GGA-PBE predicts that Gd2O3 (Ia-3) has a mh* (harmonic average over directions) of 1.663 m0 and a largest local spin magnetic moment μ_spin of 6.802 μ_B.

LDA predicts that CuZn5O6 (Cm) (remark: doubtful: it includes the strain energy of another functional's geometry) has an enthalpy of formation of -1.44 eV/atom.

HSE predicts that zinc-blende AlP (F-43m) has a theoretical Eg of 2.30 eV. Experimentally, it has a band gap of 2.5 eV.

HSE gives a sheet of WMoSe4 a theoretical smallest direct gap of 2.087 eV.

GGA-PBE gives Ni3Au2Cd3 (Pmmm) (+1.6% equibiaxial strain in (001), other strain components zero) an average nearest-neighbor distance of 2.774 angstrom, a minimum first-shell coordination distance d_min of Ni of 2.739 angstrom and a maximum distance from Ni to its first-shell neighbors of 2.975 angstrom.

vdW-DF-cx predicts that Rb3NbO8 (I-42m) has an electron band mass of 2.05 m0.

PBEsol+U gives ScBi2FeO6 (R3) ([0001] axis strained uniaxially by +2.4%) a largest local spin magnetic moment μ_spin of 4.184 μ_B.

GGA-PBE predicts that KScCd2F8 (Cm) ([010] axis strained uniaxially by -0.75%) has a cell length a of 17.58 angstrom, a lattice parameter b of 4.093 angstrom, a c lattice constant of 6.603 angstrom, a density of 3.265 g/cm^3, an average nearest-neighbor distance of 2.103 angstrom and a minimum first-shell coordination distance d_min of Sc of 1.931 angstrom.

GGA-PBE gives Pb3HfSn2O9 (Cmmm) a theoretical smallest direct gap of 2.647 eV.

r2SCAN+rVV10 gives TiMo2CN2 (P-3m1) a theoretical Eg of 0.00 eV.

PET-OMat-S (machine-learned potential) gives Fe5B2Si (I4/mcm) a V/N of 9.7 Å³/atom.

GGA-PBEsol predicts that a two-dimensional crystal of Ti2N2FBr (in-plane strain: +0.5%, biaxial) has an average nearest-neighbor distance of 2.096 angstrom, a vertical distance between the top and bottom atoms of 4.850 angstrom, a minimum first-shell coordination distance d_min of N of 1.982 angstrom and a maximum distance from N to its first-shell neighbors of 2.009 angstrom.

SevenNet-0 (machine-learned potential) gives In2Ga2SiO8 (C2/m) (remark: without LO-TO splitting) a highest Γ-point phonon frequency of 838 cm^-1.

TPSS gives VW2N3 (R32) a theoretical Eg of 0.00 eV.

PET-MAD-S 1.6 (machine-learned potential) gives Au4SnSb (R3) (at a pressure of 6 GPa) a V/N of 19.5 Å³/atom.

GGA-PBE gives zinc-blende CdS (F-43m) (+1.5% uniaxial strain along [111]) a cell length a of 5.929 angstrom, a density of 4.606 g/cm^3, an average nearest-neighbor distance of 2.565 angstrom, a minimum first-shell coordination distance d_min of Cd of 2.565 angstrom, a maximum distance from Cd to its first-shell neighbors of 2.573 angstrom and an average strain perpendicular to the loading direction of -0.433 %. As measured, unstrained CdS (cubic, F-43m) has a = 5.82 Å (X-ray diffraction) and a density of 4.82 g/cm³.

GGA-PBEsol gives AgCuS (Cmcm) ((100) plane strained biaxially by +1.5%) (remark: doubtful) a lattice strain Δd/d0 of the (100) planes of -1.377 %.

HSEsol gives Cs4TiSnCl12 (P4/mmm) (at 0.5 GPa) a theoretical smallest direct gap of 3.659 eV.

MACE-MPA-0 (machine-learned potential) predicts that ordered SnZr0.5Ti0.5O2S (I4mm) has an enthalpy of formation of -2.03 eV/atom.

vdW-DF-cx predicts that Chevrel-phase Mo6TlSe8 has a V/N of 21.8 Å³/atom.

PET-MAD-S 1.6 (machine-learned potential) predicts that Ga5InN6 (P3m1) ((0001) plane strained biaxially by +0.5%) has a V/N of 12.1 Å³/atom.

SevenNet-l3i5 (machine-learned potential) gives AuBiF4 (Cmmm) (remark: doubtful: it relaxed to a cell whose proportions differ from the given one's by over 8%; without LO-TO splitting) a highest Γ-point phonon frequency of 465 cm^-1.

GGA-PBE predicts that L10 CoPt (P4/mmm) (spins alternating (001) planes) has a density of states within about 0.4 eV of the Fermi energy of 1.257 states/eV per atom and a largest local spin magnetic moment μ_spin of 1.835 μ_B. Experiment gives CoPt (P4/mmm) an ordered moment of 1.7 μB (for Co, on a powder).

TPSS gives ordered Ge0.25Si0.75 (P3m1) an electron band mass of 0.28 m0.